DFT results

Na2PtH4 [I4/mmm]
functional: HSE06@PBE
theoretical band gap: 3.20 eV

WFePtNi [P4mm]
functional: PET-OMat-S (machine-learned potential)
energy of formation: -0.07 eV/atom

YNbO4 [P2/c], initial structure: P2/c
functional: DFT (PBE)
energy of formation: -3.21 eV/atom

Sn3Ge3N8 [R-3m]
functional: DFT (r2SCAN)
remark: doubtful
energy of formation: 0.11 eV/atom

Pb9Si7 [Cm], in the unit cell of Sn9Si7
functional: DFT (PBEsol)
theoretical band gap: 0.00 eV

Ir2NiGe2Si [P3m1]
functional: MACE-MPA-0 (machine-learned potential)
remark: without LO-TO splitting
top optical phonon: 309 cm-1

beta-WSi2, -3% biaxial strain parallel to (0001)
functional: MACE-MPA-0+D3(BJ) (machine-learned potential)
remark: without LO-TO splitting
top optical phonon: 453 cm-1
expt.: WSi2 (I4/mmm): highest zone-centre phonon 450 cm⁻¹ (film, Raman scattering)

L12 PtAu3 [Pm-3m], -1% uniaxial strain along [111]
functional: DFT (r2SCAN)
remark: doubtful: the k-mesh, or the interpolation on it, may be too coarse
density of states within about 0.2 eV of the Fermi level: 0.426 states/eV per atom
mean Fermi velocity: 7.254 10⁵ m/s

cubic HfO2 [Fm-3m], at 3 GPa
functional: DFT (r2SCAN)
volume: 10.5 Å³/atom
expt.: HfO2 (Fm-3m) at ambient pressure: volume 11.15 Å³/atom (diffraction)

Ti3Pt3Ge2Si [I-4m2]
functional: DFT (PBE)
lattice constant a: 4.213 Å
lattice constant c: 17.88 Å
density: 9.441 g/cm³
mean distance to the nearest neighbour: 2.572 Å

β-Ta [P42/mnm], +1% biaxial strain in the (001) plane, other dimensions held
functional: EAM (force field)
energy relative to the unstrained cell: 4.894 meV/atom
mean in-plane stress, positive in tension: 4.189 GPa

Pt3Fe5 [P4mm], external pressure of 12 GPa
functional: DFT (LDA)
density of states within about 0.2 eV of the Fermi level: 1.204 states/eV per atom
spin polarisation near the Fermi level: -4.89 %
largest spin moment on one atom: 2.628 μB

Cs3NbO8 [I-42m]
functional: revTPSS
remark: doubtful
hole mass (harmonic mean over directions): 4.953 m_e

NaCl-type MnTe
functional: PET-OMat-S (machine-learned potential)
remark: not the ground state
shear modulus (Hill average): 22.75 GPa
Young's modulus (Hill average): 58.94 GPa
elastic constant C11: 99.18 GPa
elastic constant C12: 22.33 GPa
elastic constant C44: 15.79 GPa
Poisson's ratio (Hill average): 0.295
expt.: MnTe (F-43m): Young's modulus 34 GPa (film, nanoindentation on the)

GaAlO3 [Cm], -4.5% biaxial strain parallel to (001)
functional: PET-OMAD-S (machine-learned potential)
energy relative to the unstrained cell: 39.16 meV/atom
mean in-plane stress, positive in tension: -12.13 GPa

Zn4AsI5 [I4/mmm]
functional: PBE+D3(BJ)
remark: doubtful
density of states within about 0.2 eV of the Fermi level: 0.219 states/eV per atom

Ga3Al2BN6 [Cm], external pressure of 2 GPa
functional: DFT (PBEsol)
volume: 10.0 Å³/atom

BiI3 [P-3]
functional: DFT (LDA)
mean electron mass: 0.47 m_e

CdPbO2, isolated sheet, -1% in-plane biaxial strain
functional: HSE03
remark: doubtful
ionization energy: 4.58 eV

CdZnS2 [P-6m2], on the lattice of HgZnS2
functional: DFT (r2SCAN)
theoretical smallest direct gap: 1.488 eV

GeSiO4 [P1], C2 order with 25% unlike pairs
functional: DFT (PBE)
remark: doubtful
mean distance to the nearest neighbour: 1.694 Å

LiCaGa [P-6m2], in the unit cell of LiCaSn
functional: r2SCAN+SOC
remark: doubtful
density of states within about 0.2 eV of the Fermi level: 0.740 states/eV per atom

Rh [Fm-3m]
functional: DFT (LDA)
lattice constant a: 3.760 Å
density: 12.86 g/cm³
mean distance to the nearest neighbour: 2.659 Å
expt.: a = 3.796 Å (fcc, 293 K), density 12.41 g/cm³ (wrought metal)

ZrNbTi2Si4 [Pmm2], at 5 GPa
functional: DFT (PBEsol)
lattice constant a: 3.606 Å
lattice constant b: 7.558 Å
lattice constant c: 4.353 Å
density: 5.491 g/cm³
mean distance to the nearest neighbour: 2.596 Å
shortest distance from Nb to its first shell of neighbours: 2.580 Å

WMoN2 [P-3m1]
functional: revPBE
density of states within about 0.2 eV of the Fermi level: 0.432 states/eV per atom
mean Fermi velocity: 7.422 10⁵ m/s

wurtzite GaAs
functional: DFT (LDA)
density: 5.436 g/cm³
mean distance to the nearest neighbour: 2.427 Å
lattice constant a: 3.955 Å
lattice constant c: 6.523 Å
mean distance from the As site to its 4 nearest neighbours: 2.430 Å
expt.: a = 3.989, c = 6.564 Å (powder); GaAs (F-43m): density 5.3169 g/cm³ (single crystal, 298 K)

AlN [Fm-3m], -0.8% biaxial strain in the (111) plane
functional: DFT (r2SCAN)
lattice constant a: 4.014 Å
density: 4.210 g/cm³
mean distance to the nearest neighbour: 2.007 Å
shortest distance from Al to its first shell of neighbours: 2.007 Å
longest distance from Al to its first shell of neighbours: 2.007 Å
strain normal to the (111) plane: 0.116 %
expt.: unstrained AlN (rocksalt, Fm-3m): a = 4.04 Å; unstrained AlN (wurtzite, P63mc): density 3.3 g/cm³ (298 K)

IrMoO5 [Amm2], -1.5% biaxial strain parallel to (001)
functional: DFT (PBE)
longest distance from O to its first shell of neighbours: 2.099 Å
strain normal to the (001) plane: 0.641 %

AgCu5Sb2 [Amm2], biaxially strained by +2% in the (001) plane, cell otherwise fixed
functional: DFT (PBE)
mean distance to the nearest neighbour: 2.632 Å
shortest distance from Sb to its first shell of neighbours: 2.769 Å
longest distance from Sb to its first shell of neighbours: 3.316 Å

MgCdSTe [P3m1]
functional: PBE+D3(BJ)
lowest optical phonon at the zone centre (negative if imaginary): 39.86 cm⁻¹

TiRu3Al6 [Amm2], at 5 GPa
functional: DFT (r2SCAN)
volume: 13.7 Å³/atom

LaYLu2O6 [P-3m1]
functional: DFT (PBE)
mean electron mass: 0.43 m_e